Computed values

With MACE-MPA-0 (machine-learned potential), we obtain for CoNiCuAl3 (Pm) (-2.25% biaxial strain in the (010) plane) a volume of 12.0 Å³/atom.
In the lab, Pd (Fm-3m) shows a volume of 14.71 Å³/atom (diffraction). Calculations on Pd with r2SCAN yield a volume of 14.9 Å³/atom.
Calculations on BAlAsSb (Pmm2, No. 25) with PBEsol yield a volume of 20.6 Å³/atom.
Calculations on Ca4CI4 (I4/mmm, No. 139) (at 3 GPa) with PBE yield a volume of 27.9 Å³/atom.
Experiment gives Ta (P-421m) a volume of 18.44 Å³/atom (295 K, diffraction). Calculations on omega-Ta with PBE yield a volume of 18.6 Å³/atom.
As measured, Cu2FeSnS4 (I-42m) has a volume of 19.91 Å³/atom (diffraction). With PET-OMat-S (machine-learned potential), we obtain for stannite Cu2FeSnS4 a volume of 20.0 Å³/atom.
Calculations on WNbMo2 (C2/m, No. 12) with PBEsol yield a volume of 15.9 Å³/atom.
With PBEsol, we obtain for TiV3O6 (R3, No. 146) (+1% biaxial strain in the (0001) plane) a volume of 9.8 Å³/atom.
Calculations on CoPdSi2 (P21, No. 4) (+3% biaxial strain in the (100) plane) with PBEsol yield a volume of 12.5 Å³/atom.
Calculations on HfTaMoSi6 (P2, No. 3) with PBEsol yield a volume of 14.4 Å³/atom.
Calculations on ZnB4Ge (Pmmm, No. 47) (at 9 GPa) with r2SCAN yield a volume of 9.1 Å³/atom.
Calculations on Ba2ScTaO6 (Pmm2) with PBEsol yield a volume of 13.8 Å³/atom.
With PET-MAD-S 1.6 (machine-learned potential), we obtain for Ba2SnTiO6 (Amm2, No. 38) a volume of 13.6 Å³/atom.
With GFN1-xTB (tight binding), we obtain for GeSi2N4 (I-42d, No. 122) a volume of 10.9 Å³/atom.
With r2SCAN, we obtain for Zn2SmNd (Fm-3m, No. 225) a volume of 25.4 Å³/atom.
With CHGNet 0.3.0 (machine-learned potential), we obtain for CdZn3Te4 (P3m1, No. 156) (-2.4% biaxial strain in the (0001) plane) a volume of 30.5 Å³/atom.
Calculations on Mg3O2Te (P-3m1, No. 164) with revPBE yield a volume of 15.1 Å³/atom.
With r2SCAN, we obtain for Cu2GaAlO4 (P-3m1, No. 164) a volume of 10.4 Å³/atom.
As measured, SrAu2 (Imma) has a volume of 24.15 Å³/atom (diffraction). With r2SCAN, we obtain for SrAu2 (P6/mmm) a volume of 25.5 Å³/atom.
With PBE, we obtain for HgMnSi (F-43m, No. 216) (remark: not the ground state) a volume of 20.4 Å³/atom.
With r2SCAN, we obtain for In3Sc5N8 (P3m1, No. 156) a volume of 14.0 Å³/atom.
With PBE, we obtain for ErFeSn4 (Pmma, No. 51) a volume of 24.0 Å³/atom.
Calculations on RhCuAl4 (P4/mmm, No. 123) (at 9 GPa) with MACE-MPA-0 (machine-learned potential) yield a volume of 15.5 Å³/atom.
Calculations on LaPb2TaO6 (R3) with PBEsol yield a volume of 15.6 Å³/atom.